CsRbCaCl4 (I4mm) was studied in LDA, where its volume per atom equals 31.3 Å³/atom.
CaFeOTe (P21/m, #11) was studied in PET-OMat-S+D3(BJ) (machine-learned potential), where its volume per atom equals 20.4 Å³/atom.
Sc2Cu3Zn (P-3m1, #164) was studied in r²SCAN, where its volume per atom equals 15.4 Å³/atom.
Within PBEsol, ZrTiSi (P4/nmm, #129) is found to have a volume per atom of 17.2 Å³/atom.
DyMn2Si2 (I4/mmm, #139) was studied in HSE06 (remark: doubtful), where its volume per atom equals 17.8 Å³/atom.
Within r²SCAN+D4, α-lithia (+3% uniaxial deformation along [001]) is found to have a volume per atom of 8.1 Å³/atom. As measured, unstrained Li2O (Fm-3m) has a volume of 8.23 Å³/atom (diffraction).
Within PET-OMAD-S (machine-learned potential), Zr2GaN (P63/mmc, #194) is found to have a volume per atom of 15.7 Å³/atom.
Mn2ZnGaGe2 (Cmcm, #63) was studied in MACE-MPA-0 (machine-learned potential), where its volume per atom equals 15.0 Å³/atom.